At the PET-OMat-S (machine-learned potential) level, L12 YIn$_3$ shows a formation energy of -0.44 eV per atom.
At the DFT-PBEsol level, rock-salt SnSe in Fm-3m shows a volume of 26.2 Å³ per atom. As measured, it has a volume of 27.27 Å³/atom (diffraction).
According to DFT-PBEsol, LaY3O6 in P3m1 has a hole mass (harmonic mean over directions) of 1.072 m_e.
According to revTPSS, ordered CdS$_{0.6}$Se$_{0.4}$ in R3m ((0001)-plane biaxial strain: -1%) has a computed band gap of 0.84 eV.
At the vdW-DF-cx level, ZnC12 in P6/mmm (on the lattice of LiC12) shows a density of states within about 0.4 eV of the Fermi level of 0.155 states/eV per atom.
At the DFT-PBEsol level, Hf$_3$VO$_8$ in C2/m (uniaxial ε_[010] = +3%, ε$_⊥$ = 0) (remark: doubtful) shows a density of states within about 0.4 eV of the Fermi level of 0.263 states/eV per atom, a spin polarisation near the Fermi level of 98.75 % and an energy relative to the unstrained cell of 13.41 meV/atom.
According to PBE+rVV10L, an ultrathin sheet of iron thiogallate (strained +2.25% along both in-plane axes) has a magnetic moment of 0.57 μB per atom.
At the DFT-PBEsol level, magnesium selenate in Cmcm (keeping the MnSeO$_4$ lattice) shows a computed smallest direct gap of 3.106 eV.
According to PET-OMAD-S (machine-learned potential), Al$_4$NAs$_2$Sb in Pmm2 has a bulk modulus of 79 GPa.
At the DFT-r2SCAN level, bismuth orthovanadate in P4/nbm shows a volume of 12.6 Å³ per atom. Experiment gives BiVO4 (Pbcn) a volume of 13.51 Å³/atom (diffraction).
At the SCAN level, Al$_2$CS in P3m1 shows a computed band gap of 2.01 eV.
According to MACE-MPA-0 (machine-learned potential), MgNi$_4$S$_6$ in R$\bar{3}$ has an elastic constant C44 of 25.65 GPa, a Poisson's ratio (Hill average) of 0.372, a longitudinal speed of sound in a polycrystal of 5.455 km/s, a transverse speed of sound in a polycrystal of 2.464 km/s and an elastic Debye temperature of 335.4 K.
At the PET-OMat-S (machine-learned potential) level, CoSnSb$_2$ in R3m shows a bulk modulus of 48 GPa.
At the DFT (LDA) level, SrCa$_2$F$_6$ in I4/mmm shows a shear modulus (Hill average) of 45.19 GPa, a Young's modulus (Hill average) of 118.0 GPa, an elastic constant C11 of 157.6 GPa, an elastic constant C12 of 78.21 GPa and an elastic constant C13 of 65.05 GPa.
According to DFT-PBE, an ultrathin sheet of tin(IV) sulfide has an ionization energy of 7.13 eV.
According to DFT-PBEsol, TaO2Cl in P4/mmm (remark: doubtful) has an electron effective mass of 0.38 electron masses.
According to PBE0@PBE, ordered Ge$_{0.5}$Sn$_{0.25}$Si$_{0.25}$O$_2$ in Immm has a computed band gap of 4.57 eV.
At the rSCAN level, ordered Si$_{0.5}$Ge$_{0.5}$ in Pmma (under uniaxial strain of +3.6% in the [001] direction) (remark: doubtful: it includes the strain energy of another functional's geometry) shows an energy relative to the unstrained cell of 15.52 meV/atom.
According to SevenNet-l3i5 (machine-learned potential), ScIn$_2$GaO$_6$ in R3 ((0001)-plane biaxial strain: -3.6%) has a volume of 11.7 Å³ per atom.
At the DFT-PBE level, ZrNbF$_6$ in Fm$\bar{3}$m ((111)-plane biaxial strain: -0.5%) shows a volume of 18.2 Å³ per atom.
At the HSEsol level, LaGdV2O6 in P4/mmm (remark: not the ground state) shows a largest spin moment on one atom of 7.016 μB.
According to DFT-PBE, BaCo$_2$SbAsO$_8$ in R3 has a magnetic moment of 0.46 μB per atom.
According to DFT-PBE, YZn$_4$Al$_8$ in I4/mmm has a density of states within about 0.4 eV of the Fermi level of 0.440 states/eV per atom.
According to DFT-PBEsol, an ultrathin sheet of ZrSnTe$_4$ (strained +3.2% along both in-plane axes) has an energy relative to the unstrained cell of 16.05 meV/atom and a mean in-plane stress, positive in tension of 1.598 N/m.